formula	symmetry	system	theory	remark	highest zone-center phonon [cm⁻¹]	experimental value
Ti6CO2	P-31m	-	HSE06	without LO-TO splitting	658	-
Mg2Hg2S3Se	R3m	-	PBEsol	without LO-TO splitting	356	-
LaIr2Sn2	No. 139	-	PBEsol	without LO-TO splitting	226	-
C18H8N4O2	No. 14	P = 2 GPa	HSE06+D3(BJ)	without LO-TO splitting	3265	-
Y3Ru2Au	P4/mmm	-	SG4	without LO-TO splitting	216	-
PtNi7	No. 65	-	MEAM (force field)	without LO-TO splitting	291	-
ZrPtAu7	No. 44	-	SevenNet-0 (machine-learned potential)	without LO-TO splitting	156	-
VS2	-	ultrathin sheet, at the lattice parameters of TaS2	SevenNet-0 (machine-learned potential)	without LO-TO splitting	305	-
β-InSe	-	+2% [0001] uniaxial strain	LDA	without LO-TO splitting	236	unstrained InSe (P63/mmc): highest zone-centre phonon = 227 cm⁻¹ (micro-Raman at room temperature)
Ta2W3Ga	No. 65	-	PET-OMAD-S (machine-learned potential)	without LO-TO splitting	209	-
C4Br4S3	No. 2	at the lattice parameters of C4Cl4S3	r2SCAN+D3(BJ)	without LO-TO splitting	1415	-
Ti4CoHg	No. 123	-	MACE-MPA-0 (machine-learned potential)	without LO-TO splitting	290	-
Nb4Ga3	No. 139	-	PET-OMat-S (machine-learned potential)	without LO-TO splitting	219	-
Pd2AlPb	P21/c	-	PET-MAD-S 1.6 (machine-learned potential)	without LO-TO splitting	337	-
PtCuNi	P3m1	-	SevenNet-0 (machine-learned potential)	without LO-TO splitting	283	-
AuH4WNTe4	No. 82	-	MACE-MPA-0+D3(BJ) (machine-learned potential)	without LO-TO splitting	3164	-
Ag2SrO2	No. 164	-	MACE-MPA-0 (machine-learned potential)	without LO-TO splitting	334	-
Co2NiGe	P4/mmm	-	r2SCAN	without LO-TO splitting	286	-
ZrGeO4	No. 65	-	rigid-ion Morse (force field)	without LO-TO splitting	956	ZrGeO4 (I41/a): highest zone-centre phonon = 802 cm⁻¹ (powder, Raman spectroscopy)
RhCo2	No. 227	-	PBEsol	without LO-TO splitting	415	-
Pb4CdSnS6	No. 10	-	PET-OMat-S (machine-learned potential)	without LO-TO splitting	228	-
MgHg5Se2Te4	No. 156	-	PET-OMat-S (machine-learned potential)	without LO-TO splitting	250	-
CoIr2In3	No. 164	-	PBEsol	without LO-TO splitting	188	-
Ba2CdAuZn4	No. 6	-	PET-MAD-S 1.6 (machine-learned potential)	without LO-TO splitting	170	-